Al$_{2}$S$_{2}$Se (Imm2, no. 44) by PBEsol => incompressibility 33 GPa
VCl$_{3}$ (R$\bar{3}$c, no. 167) by LDA => mean atomic volume 19.0 A^3/atom; vs lab value: VCl3 (R-3): volume = 22.62 Å³/atom (diffraction)